First-principles data

| formula | symmetry | system | experiment | functional | theoretical band gap [eV] |
|---|---|---|---|---|---|
| tetragonal Cu₂CaBa₂Tl₂O₈ | I4/mmm | - | - | HSE06 | 1.30 |
| monoclinic BiBa₆B₃S₁₂ | P2₁/c | - | - | HSE06 | 3.49 |
| orthorhombic Fe₂SiO₄ | Pnma | - | - | HSE06 | 3.14 |
| monoclinic InSb₂Se₄Br | C2/m | geometry: r2SCAN-rVV10 | band gap 1.35 eV (UV-vis diffuse reflectance) | G₀W₀@r2SCAN | 1.70 |
| FeOCl | Pmmn | on the r2SCAN+U+rVV10 structure | band gap 1.9 eV | GLLB-SC | 4.30 |
| tetragonal ZnNa₂Ge₂Se₆ | I4/mcm | geometry: r2SCAN-rVV10 | ZnNa2Ge2Se6 (tetragonal): band gap 2.36 eV | G₀W₀@r2SCAN | 2.81 |
| pyrite-type PtSb₂ | - | r2SCAN-optimized structure | band gap 0.11 eV (10 K) | GLLB-SC | 0.00 |
| Heusler Ru2TiSn | Fm-3m | - | - | r²SCAN | 0.14 |